Simulation summary

When rhombohedral Cu₃Li (R-3m) is calculated with GAM, the atomic volume is 13.0 Å³ per atom.

When orthorhombic NbSe₄W (Pmma) is calculated with GFN1-xTB (tight binding), the atomic volume is 18.3 Å³ per atom.

When rhombohedral niobium disulfide (R-3m) is calculated with rev-vdW-DF2, the atomic volume is 19.5 Å³ per atom.

We ran SevenNet-l3i5 (machine-learned potential) on tetragonal AcOPZn (P4/nmm) and found that its atomic volume is 18.4 Å³ per atom.

When Rb3BAs2 (C2/c) is calculated with HSE06, the atomic volume is 35.3 Å³ per atom. Measurements on Rb3BAs2 (C2/c) find a volume of 34.62 Å³/atom (diffraction).

We ran LDA on ScIn2Ga4AlAs8 (Pm) and found that its atomic volume is 24.2 Å³ per atom.

We ran rigid-ion Morse (force field) on LiNbO3-type zinc metastannate (R3c) and found that its atomic volume is 11.0 Å³ per atom.

When orthorhombic Ga₂GeO (Fdd2) is calculated with PBEsol, the atomic volume is 17.0 Å³ per atom.

When Mg4Pt2GaGe (P-6m2) is calculated with r2SCAN+rVV10, the atomic volume is 17.5 Å³ per atom.

We ran PBEsol on orthorhombic ordered TiMo₀.₅W₀.₅Ag₃Al₃ (Fmmm) and found that its atomic volume is 15.9 Å³ per atom.

We ran HSE06 on orthorhombic ordered MgHf₁.₅Zr₀.₅In (Fmmm) and found that its atomic volume is 21.5 Å³ per atom.

We ran PET-OMat-S (machine-learned potential) on orthorhombic AuIn₃Ni₈Zn₄ (Immm) and found that its atomic volume is 13.7 Å³ per atom.

We ran PET-OMat-S (machine-learned potential) on tetragonal CuTa₂W (P4/mmm) and found that its atomic volume is 16.2 Å³ per atom.

When scheelite-type barium tungstate (I4₁/a) is calculated with PBEsol, the atomic volume is 16.4 Å³ per atom.

When tetragonal AlGe₂Pt₇ (I4/mmm) is calculated with PBEsol, the atomic volume is 15.7 Å³ per atom.

We ran BEEF-vdW on rhombohedral HgLaPdRh₃ (R3m) and found that its atomic volume is 18.9 Å³ per atom.

We ran LDA on monoclinic Al₈W₃ (C2/m) and found that its atomic volume is 14.5 Å³ per atom.

When monoclinic AsNO (Cc) is calculated with LDA, the atomic volume is 14.2 Å³ per atom.

When tetragonal ordered Mg₀.₂₅Cd₀.₅Zn₀.₂₅S (P-42m) is calculated with SCAN+rVV10, the atomic volume is 22.7 Å³ per atom.

When Pt3Ni5 (P4/mmm) is calculated with MACE-MPA-0 (machine-learned potential), the atomic volume is 12.8 Å³ per atom.

When monoclinic Cu₁₁Hf₄Ni (Cm) is calculated with r²SCAN, the atomic volume is 13.8 Å³ per atom.

When monoclinic BiS₄SbSc₂ (C2) is calculated with PBEsol, the atomic volume is 23.4 Å³ per atom.

We ran r²SCAN on orthorhombic AuCa₃Pt₂ (Cmmm) and found that its atomic volume is 21.8 Å³ per atom.

We ran r²SCAN on trigonal F₆LiRbRu (P312) and found that its atomic volume is 16.3 Å³ per atom.